DFT results

intermetallic TaMo (space group Cmmm)
functional: r2SCAN meta-GGA
average DOS within approximately ±0.2 eV of the Fermi level: 0.714 states/eV per atom
average electron speed at the Fermi level: 6.529 10⁵ m/s

iridium palladium silicide IrPdSi₂ (space group P2₁/m)
functional: rVV10
average DOS within approximately ±0.2 eV of the Fermi level: 0.237 states/eV per atom

As2 I1 S4 Sc1 (space group P4/mmm)
functional: DFT (PBEsol)
average DOS within approximately ±0.2 eV of the Fermi level: 0.303 states/eV per atom

C1 Hf1 N1 Nb1 (space group P4/mmm)
functional: rev-vdW-DF2
average DOS within approximately ±0.2 eV of the Fermi level: 0.353 states/eV per atom
average electron speed at the Fermi level: 8.080 10⁵ m/s

intermetallic Re₃Ir (space group I4/mmm), (001) biaxial strain, ε = +2%
functional: r2SCAN meta-GGA
average DOS within approximately ±0.2 eV of the Fermi level: 0.771 states/eV per atom
average electron speed at the Fermi level: 5.542 10⁵ m/s
strain energy: 22.71 meV per atom
average in-plane stress (tensile positive): 11.69 GPa

titanium nickel silicide TiNiSi₂ (space group Pmn2₁), (001) biaxial strain, ε = -0.8%
functional: DFT (PBE)
average DOS within approximately ±0.2 eV of the Fermi level: 0.360 states/eV per atom

lanthanum iridium silicide LaIrSi₃ (space group I4mm), (001) biaxial strain, ε = -1%
functional: DFT (PBEsol)
average DOS within approximately ±0.2 eV of the Fermi level: 0.316 states/eV per atom
strain energy: 2.600 meV per atom
average in-plane stress (tensile positive): -2.384 GPa

ruthenium cobalt boride RuCoB₂ (space group P2₁/m)
functional: DFT-LDA
average DOS within approximately ±0.2 eV of the Fermi level: 0.867 states/eV per atom

intermetallic Ag₂CuSn (space group Pm)
functional: DFT-LDA
average DOS within approximately ±0.2 eV of the Fermi level: 0.267 states/eV per atom

In4 N1 P2 Sb1 (space group P4̄m2), under +6.75% shear between [001] and [100]
functional: DFT (PBEsol)
remark: doubtful
average DOS within approximately ±0.2 eV of the Fermi level: 0.094 states/eV per atom

Ag2 Ge1 O4 Pb1 (space group P3̄m1), external pressure of 4 GPa
functional: revPBE
average DOS within approximately ±0.2 eV of the Fermi level: 0.352 states/eV per atom

ZrTiC2 (space group R-3m)
functional: MS2
average DOS within approximately ±0.2 eV of the Fermi level: 0.138 states/eV per atom

Al2 As1 B2 N3 (space group Amm2)
functional: DFT (PBEsol)
average DOS within approximately ±0.2 eV of the Fermi level: 0.130 states/eV per atom

intermetallic NbW (space group R3̄m)
functional: DFT (PBEsol)
average DOS within approximately ±0.2 eV of the Fermi level: 1.152 states/eV per atom
E − E(Cmme): 471.2 meV per atom

Co2 Ge1 Si1 (space group Pmn2₁)
functional: DFT (PBEsol)
average DOS within approximately ±0.2 eV of the Fermi level: 0.582 states/eV per atom
DOS spin polarization near E_F: -22.56 %
maximum spin magnetic moment on a single atom: 0.290 μ_B

indium metal (space group Im3̄m)
functional: SCAN
average DOS within approximately ±0.2 eV of the Fermi level: 0.439 states/eV per atom
average electron speed at the Fermi level: 15.95 10⁵ m/s

scandium tin germanide Sc₃SnGe (space group Pm3̄m)
functional: DFT (PBE)
average DOS within approximately ±0.2 eV of the Fermi level: 0.602 states/eV per atom
Voigt–Reuss–Hill shear modulus: 38.47 GPa
E_Hill: 96.25 GPa
second-order elastic constant C11: 178.6 GPa
second-order elastic constant C12: 7.30 GPa
second-order elastic constant C44: 21.00 GPa

face-centered cubic cobalt metal
functional: r2SCAN meta-GGA
average DOS within approximately ±0.2 eV of the Fermi level: 0.648 states/eV per atom
average electron speed at the Fermi level: 5.397 10⁵ m/s
DOS spin polarization near E_F: -60.67 %
Voigt–Reuss–Hill shear modulus: 104.3 GPa
E_Hill: 267.8 GPa
second-order elastic constant C11: 279.6 GPa
measured: Young's modulus = 199.7 GPa (β (fcc), 298 K), C11 = 225 GPa (298 K); Co (P63/mmc): shear modulus = 77 GPa (polycrystal, 298 K)

copper tin oxide CuSn₃O₄ (space group P4mm), external pressure of 6 GPa
functional: DFT-LDA
average DOS within approximately ±0.2 eV of the Fermi level: 0.213 states/eV per atom

Heusler MnRu₂Si (space group Fm3̄m), (001) biaxial strain, ε = +3%
functional: RPBE
average DOS within approximately ±0.2 eV of the Fermi level: 0.580 states/eV per atom
average electron speed at the Fermi level: 2.933 10⁵ m/s
DOS spin polarization near E_F: 94.58 %
maximum spin magnetic moment on a single atom: 2.857 μ_B

tin hafnium ruthenium oxide Sn₂HfRuO₆ (space group Fm3̄m)
functional: r2SCAN meta-GGA
average DOS within approximately ±0.2 eV of the Fermi level: 0.268 states/eV per atom
DOS spin polarization near E_F: -100 %
maximum spin magnetic moment on a single atom: 1.409 μ_B

intermetallic ZrNb₃ (space group Cmmm)
functional: PBEsol+SOC
average DOS within approximately ±0.2 eV of the Fermi level: 1.591 states/eV per atom
average electron speed at the Fermi level: 3.564 10⁵ m/s

Ti3Se2Te4 (space group P3m1), +4.5% uniaxial strain along [11-20]
functional: DFT-LDA
average DOS within approximately ±0.2 eV of the Fermi level: 0.458 states/eV per atom

Ti3Pd3GeSi2 (space group P-62m), -1.2% biaxial strain in the (0001) plane
functional: DFT (PBE)
average DOS within approximately ±0.2 eV of the Fermi level: 0.556 states/eV per atom
strain energy: 3.118 meV per atom
average in-plane stress (tensile positive): -2.716 GPa

B2 ScAl, fixed ScPt cell
functional: rev-vdW-DF2
average DOS within approximately ±0.2 eV of the Fermi level: 0.364 states/eV per atom
Voigt–Reuss–Hill shear modulus: 51.90 GPa
E_Hill: 133.5 GPa
second-order elastic constant C11: 123.4 GPa
second-order elastic constant C12: 94.50 GPa
second-order elastic constant C44: 112.8 GPa

CrNbO4 (space group Cmmm), on the lattice of VNbO4
functional: DFT (PBE)
average DOS within approximately ±0.2 eV of the Fermi level: 0.191 states/eV per atom
DOS spin polarization near E_F: 86.40 %
maximum spin magnetic moment on a single atom: 2.316 μ_B

Re2 S1 Se3, 2D sheet
functional: DFT (PBEsol)
average DOS within approximately ±0.2 eV of the Fermi level: 0.233 states/eV per atom

Ti3Bi (space group P63/mmc)
functional: DFT (PBEsol)
average DOS within approximately ±0.2 eV of the Fermi level: 1.503 states/eV per atom

intermetallic RbLiAu₂ (space group P4/mmm), external pressure of 2 GPa
functional: PBEsol+D3(BJ)
average DOS within approximately ±0.2 eV of the Fermi level: 0.224 states/eV per atom

intermetallic TiMo (space group Pm3̄m)
functional: LAK
average DOS within approximately ±0.2 eV of the Fermi level: 1.720 states/eV per atom
average electron speed at the Fermi level: 4.345 10⁵ m/s

VNBr (space group Cmmm), at 6 GPa
functional: r2SCAN meta-GGA
average DOS within approximately ±0.2 eV of the Fermi level: 0.226 states/eV per atom
DOS spin polarization near E_F: 45.86 %
maximum spin magnetic moment on a single atom: 1.014 μ_B

intermetallic Al₂CoCu (space group P4/mmm)
functional: DFT (PBEsol)
average DOS within approximately ±0.2 eV of the Fermi level: 0.444 states/eV per atom
average electron speed at the Fermi level: 4.807 10⁵ m/s
DOS spin polarization near E_F: 2.42 %
maximum spin magnetic moment on a single atom: 0.349 μ_B